{"compound": "delafossite RhCuO₂", "experiment": "band gap 1.9 eV (3-layer polytype, powder, absorption edge in diffuse reflectance)", "method": "DFT (PBEsol)", "calculated largest eigenvalue gap in the neighborhood of the Fermi level [eV]": 0.678, "calculated gap between the highest occupied and lowest unoccupied levels [eV]": 0.678}
{"compound": "monoclinic Ge₃Si₃N₈", "space_group": "Pm, #6", "system": "C substituting for N (CN) (site 3 of 8), 1 in 16", "method": "DFT-LDA", "calculated largest eigenvalue gap in the neighborhood of the Fermi level [eV]": 2.846, "calculated gap between the highest occupied and lowest unoccupied levels [eV]": 0.314}
{"compound": "trigonal Mo₄SSe₇", "space_group": "P3m1, #156", "system": "W substituting for Mo (WMo) (site 2 of 4), 1 in 12", "method": "HSE06@PBE", "calculated largest eigenvalue gap in the neighborhood of the Fermi level [eV]": 1.143, "calculated gap between the highest occupied and lowest unoccupied levels [eV]": 1.143}
{"compound": "monoclinic Ge₄STe₃", "space_group": "Cm, #8", "system": "Sb substituting for S (SbS), 1 in 4", "method": "r2SCAN meta-GGA", "calculated largest eigenvalue gap in the neighborhood of the Fermi level [eV]": 0.320, "calculated gap between the highest occupied and lowest unoccupied levels [eV]": 0.000}
{"compound": "rhombohedral lutetium gallium aluminum oxide LuGaAl₂O₆", "space_group": "R3, #146", "method": "PBE+D3(BJ)", "calculated largest eigenvalue gap in the neighborhood of the Fermi level [eV]": 4.286, "calculated gap between the highest occupied and lowest unoccupied levels [eV]": 4.286}
{"compound": "rhombohedral yttrium scandium indium nitride Y₂ScInN₄", "space_group": "R3̄m, #166", "method": "DFT (PBEsol)", "calculated largest eigenvalue gap in the neighborhood of the Fermi level [eV]": 0.763, "calculated gap between the highest occupied and lowest unoccupied levels [eV]": 0.763}
{"compound": "PbCdI4", "space_group": "R-3m", "system": "neutral I vacancy (next to 3 Cd), 24-atom cell", "method": "PBE+D3", "calculated largest eigenvalue gap in the neighborhood of the Fermi level [eV]": 1.803, "calculated gap between the highest occupied and lowest unoccupied levels [eV]": 0.000}
{"compound": "ScPb2NbO6", "space_group": "Amm2", "system": "N substituting for O (next to 2 Sc), 8.33% N", "experiment": "undoped ScPb2NbO6 (alloy, Pm-3m): band gap 3.2 eV (optical absorption edge)", "method": "DFT (PBEsol)", "calculated largest eigenvalue gap in the neighborhood of the Fermi level [eV]": 1.884, "calculated gap between the highest occupied and lowest unoccupied levels [eV]": 0.000}